Simulation summary

crystal, symmetry, system, method, remark, result, experiment
kotulskite (palladium monotelluride), "P63/mmc, #194", "Nb replacing Pd (Nb_{Pd}), substituted fraction x = 1/16", DFT (r2SCAN), -, lattice parameter a 4.193 Å; unit cell dimension c 5.761 Å; mean dopant-site bond length (CN = 8) 2.845 Å; ΔV/V (per-atom volumes) 0.911 %, -
In3Ga3P4Sb2, Pmm2, "Ge substituting for P (site 4 of 4), 1 in 8", DFT (r2SCAN), -, lattice parameter a 4.146 Å; length of lattice vector b 4.126 Å; unit cell dimension c 18.17 Å; mean dopant-site bond length (CN = 4) 2.511 Å; ΔV/V (per-atom volumes) 0.858 %, -
trigonal Ga2Al4N3P3, "P3m1, #156", -, DFT (r2SCAN), -, lattice parameter a 3.502 Å; unit cell dimension c 17.11 Å, -
In3Al3P2As4, C222, -, DFT (r2SCAN), -, lattice parameter a 5.822 Å; length of lattice vector b 17.40 Å; unit cell dimension c 5.822 Å, -
cubic Sr2TiCrO6 (strontium titanium chromium oxide), "Fm-3m, #225", -, DFT (PBEsol), -, lattice parameter a 7.676 Å, -
orthorhombic ordered AlP0.25As0.25Sb0.5, "Amm2, #38", "Se replacing P (Se_{P}), substituted fraction x = 1/4", DFT (r2SCAN), -, lattice parameter a 4.200 Å; length of lattice vector b 8.320 Å; unit cell dimension c 11.71 Å; mean dopant-site bond length (CN = 4) 2.597 Å; ΔV/V (per-atom volumes) 0.920 %, -
Li3NbO4, I-43m, -, hybrid DFT (HSE06), -, lattice parameter a 8.389 Å, "a = 8.433 Å (cubic, powder X-ray diffraction)"
orthorhombic ordered Cd0.2Hg0.8S0.2Se0.8, "Imm2, #44", -, DFT (r2SCAN), -, lattice parameter a 4.342 Å; length of lattice vector b 4.343 Å; unit cell dimension c 30.43 Å; density ρ 7.307 g cm⁻³; mean nearest-neighbor separation 2.641 Å; shortest nearest-neighbor distance 2.586 Å, -
tetragonal Ag3GaTe4 (silver gallium telluride), "I-42m, #121", "Se replacing Te (Se_{Te}), substituted fraction x = 1/16", DFT (r2SCAN), -, lattice parameter a 6.222 Å; unit cell dimension c 12.59 Å; mean dopant-site bond length (CN = 4) 2.563 Å; ΔV/V (per-atom volumes) -1.214 %, -
tetragonal ordered Mg0.125Cd0.75Zn0.125Se, "P-42m, #111", "Te replacing Se (Te_{Se}) (next to 3 Cd and 1 Mg), substituted fraction x = 1/16", DFT (r2SCAN), -, lattice parameter a 6.080 Å; unit cell dimension c 12.14 Å; mean dopant-site bond length (CN = 4) 2.781 Å; ΔV/V (per-atom volumes) 1.364 %, -
monoclinic Sc2AlN3 (scandium aluminum nitride), "P21/m, #11", -, DFT (r2SCAN), -, lattice parameter a 5.348 Å; length of lattice vector b 3.082 Å; unit cell dimension c 7.550 Å; density ρ 4.241 g cm⁻³; mean nearest-neighbor separation 2.141 Å; β angle of the conventional unit cell 90.50 deg, -
triclinic Rh3Ga5 intermetallic, "P-1, #2", "Cd replacing Ga (Cd_{Ga}) (site 3 of 5), substituted fraction x = 1/20", DFT (r2SCAN), -, lattice parameter a 4.990 Å; length of lattice vector b 6.685 Å; unit cell dimension c 7.902 Å; mean dopant-site bond length (CN = 8) 2.755 Å; ΔV/V (per-atom volumes) 0.846 %, -
Ni5AlSe2, I4/mmm, -, r²SCAN+rVV10, -, lattice parameter a 3.545 Å; unit cell dimension c 18.27 Å; density ρ 6.919 g cm⁻³; mean nearest-neighbor separation 2.353 Å; average distance from Se to its 4 nearest neighbors 2.306 Å, -
CsHgFCl2, P21/m, "S substituting for F, 1 in 6", DFT (r2SCAN), -, lattice parameter a 7.644 Å; length of lattice vector b 4.621 Å; unit cell dimension c 8.842 Å; avg. dopant–NN distance 2.295 Å; ΔV/V (per-atom volumes) 5.527 %, -
tetragonal Sr3Mg2 intermetallic, "P4/mbm, #127", -, DFT (r2SCAN), "doubtful: the k-mesh, or the interpolation on it, may be too coarse", lattice parameter a 9.211 Å; unit cell dimension c 5.036 Å, -
GeSi4, I41/amd, "P substituting for Ge, 1 in 10", DFT (r2SCAN), -, lattice parameter a 3.865 Å; unit cell dimension c 27.34 Å; mean dopant-site bond length (CN = 4) 2.339 Å; ΔV/V (per-atom volumes) -0.764 %, -
monoclinic ordered Sn0.4Si0.1Ge0.5, "Cm, #8", "Bi replacing Sn (Bi_{Sn}) (site 2 of 4), substituted fraction x = 1/12", DFT (r2SCAN), -, lattice parameter a 14.15 Å; length of lattice vector b 4.278 Å; unit cell dimension c 10.46 Å; mean dopant-site bond length (CN = 4) 2.766 Å; ΔV/V (per-atom volumes) 1.513 %, -
orthorhombic copper zinc silicon sulfide (Cu2ZnSiS4), "Pmn21, #31", "Cd replacing Cu (Cd_{Cu}), substituted fraction x = 1/8", DFT (r2SCAN), -, lattice parameter a 7.536 Å; length of lattice vector b 6.406 Å; unit cell dimension c 6.126 Å; mean dopant-site bond length (CN = 4) 2.508 Å; ΔV/V (per-atom volumes) 3.186 %, -
Ga2Te5, I4/m, "Ni substituting for Ga, 1 in 8", DFT (r2SCAN), -, lattice parameter a 8.138 Å; unit cell dimension c 6.879 Å; mean dopant-site bond length (CN = 4) 2.548 Å; ΔV/V (per-atom volumes) -0.890 %, -
keithconnite (Pd20Te7), -, "Au replacing Pd (Au_{Pd}) (site 3 of 4), substituted fraction x = 1/20", DFT (r2SCAN), -, lattice parameter a 12.00 Å; unit cell dimension c 11.21 Å; mean dopant-site bond length (CN = 10) 2.919 Å; ΔV/V (per-atom volumes) 0.678 %, -
triclinic Ca2Pt2Ga intermetallic, "P-1, #2", "Al replacing Ga (Al_{Ga}), substituted fraction x = 1/6", DFT (r2SCAN), -, lattice parameter a 5.669 Å; length of lattice vector b 5.670 Å; unit cell dimension c 7.772 Å; mean dopant-site bond length (CN = 4) 2.505 Å; ΔV/V (per-atom volumes) 0.184 %, -
hexagonal NbAu2 intermetallic, "P6/mmm, #191", "Re replacing Au (Re_{Au}), with 8.33% rhenium", DFT (r2SCAN), -, lattice parameter a 4.640 Å; unit cell dimension c 2.772 Å; mean dopant-site bond length (CN = 11) 2.817 Å; ΔV/V (per-atom volumes) 0.141 %, -
Au2CuIn2Sn, P-4m2, -, DFT (r2SCAN), -, lattice parameter a 4.549 Å; unit cell dimension c 6.387 Å, -
orthorhombic Hf2CoAl8 intermetallic, "Cmmm, #65", -, DFT (r2SCAN), -, lattice parameter a 5.755 Å; length of lattice vector b 5.770 Å; unit cell dimension c 10.68 Å, -
hexagonal YAgSn intermetallic, "P63mc, #186", -, DFT (r2SCAN), -, lattice parameter a 4.706 Å; unit cell dimension c 7.446 Å; density ρ 7.335 g cm⁻³; mean nearest-neighbor separation 2.888 Å; shortest nearest-neighbor distance 2.808 Å, "a = 4.683, c = 7.372 Å (polycrystal, X-ray diffraction)"
hexagonal Mg15Y intermetallic, "P-6m2, #187", "Li replacing Mg (Li_{Mg}) (site 5 of 5), substituted fraction x = 1/30", DFT (r2SCAN), -, lattice parameter a 6.490 Å; unit cell dimension c 10.27 Å; mean dopant-site bond length (CN = 12) 3.204 Å; ΔV/V (per-atom volumes) -0.291 %, -
trigonal CaPdSn intermetallic, "P31m, #157", "Ag replacing Pd (Ag_{Pd}) (next to 6 Ca and 3 Sn), substituted fraction x = 1/9", DFT (r2SCAN), -, lattice parameter a 7.448 Å; unit cell dimension c 4.221 Å; mean dopant-site bond length (CN = 9) 3.054 Å; ΔV/V (per-atom volumes) 0.922 %, -
In3As2Sb, Cmc21, "Pb substituting for In (site 3 of 3), 16.7% Pb", DFT (r2SCAN), -, lattice parameter a 4.467 Å; length of lattice vector b 23.11 Å; unit cell dimension c 7.372 Å; mean dopant-site bond length (CN = 4) 2.859 Å; ΔV/V (per-atom volumes) 3.524 %, -
Bi8Se3, C2/m, "Br substituting for Se (6-fold site), 1 in 9", rVV10, -, lattice parameter a 7.740 Å; length of lattice vector b 4.522 Å; unit cell dimension c 21.58 Å; mean dopant-site bond length (CN = 6) 3.291 Å; ΔV/V (per-atom volumes) 1.237 %, -
orthorhombic copper zinc silicon selenide (Cu2ZnSiSe4), "Pmn21, #31", "Pb replacing Si (Pb_{Si}), substituted fraction x = 1/4", DFT (r2SCAN), -, lattice parameter a 7.837 Å; length of lattice vector b 6.839 Å; unit cell dimension c 6.512 Å; mean dopant-site bond length (CN = 4) 2.668 Å; ΔV/V (per-atom volumes) 3.251 %, -
PtS2O8, C2/m, "Al substituting for Pt, 1 in 4", r²SCAN+D3(BJ), -, lattice parameter a 9.496 Å; length of lattice vector b 6.709 Å; unit cell dimension c 4.526 Å; mean dopant-site bond length (CN = 6) 1.916 Å; ΔV/V (per-atom volumes) -1.204 %, -
tetragonal BaTeS2, "P4mm, #99", -, DFT (r2SCAN), -, lattice parameter a 5.190 Å; unit cell dimension c 4.234 Å; density ρ 4.790 g cm⁻³; mean nearest-neighbor separation 2.821 Å; average distance from S to its 2 nearest neighbors 2.656 Å, -